Calculated properties

With HSE06@PBE, we obtain for ordered Ga$_{0.5}$Al$_{0.5}$N (space group P3m1) (+2% uniaxial strain along [0001]) a theoretical E$_g$^dir of 3.864 eV. Calculations on Al$_3$As$_2$Sb (space group Imm2) with GW (G0W0 from PBE) yield a theoretical E$_g$^dir of 1.705 eV. Calculations on ordered Ge$_{0.5}$Si$_{0.5}$O$_2$ (space group C2) (+4.5% biaxial strain in the (001) plane, other dimensions held) with PBEsol+D3(BJ) yield a theoretical E$_g$^dir of 4.193 eV. With HSE06@PBE, we obtain for PbGe3Te4 (space group Cm) a theoretical E$_g$^dir of 0.928 eV. With GW (G0W0 from PBE), we obtain for diamond (C) (+3% biaxial strain in the (110) plane, other dimensions held) a theoretical E$_g$^dir of 6.539 eV. Experiment gives unstrained C (diamond, Fd-3m) a smallest direct gap of 7.3 eV (298 K). Calculations on CO$_2$ (space group P6$_3$22) with HSE06@PBE yield a theoretical E$_g$^dir of 8.065 eV. Calculations on ScMg$_2$Se$_3$F (space group P-6m2) (+3% biaxial strain in the (0001) plane, other dimensions held) with rSCAN yield a theoretical E$_g$^dir of 1.855 eV. Calculations on ordered W$_{0.5}$Mo$_{0.5}$SSe (space group Pm) with PBE0 yield a theoretical E$_g$^dir of 2.701 eV. Experiment gives W0.5Mo0.5SSe (alloy, P63/mmc) an optical gap of 1.74 eV (nanostructure, UV-Vis absorbance). With PBE0, we obtain for HgCd$_2$S$_2$Se (space group P3m1) a theoretical E$_g$^dir of 1.632 eV. Calculations on ordered Ga$_{0.75}$Al$_{0.25}$P (space group Amm2) (at 1.5 GPa) with PBE yield a theoretical E$_g$^dir of 1.595 eV. Calculations on ordered Mg$_{0.75}$Cd$_{0.125}$Zn$_{0.125}$O (space group P4/mmm) with PBEsol yield a theoretical E$_g$^dir of 3.176 eV. With B3LYP, we obtain for zinc-blende InSb (space group F-43m) a theoretical E$_g$^dir of 0.273 eV. Experiment gives it a band gap of 0.17 eV (ZnS type, 298 K).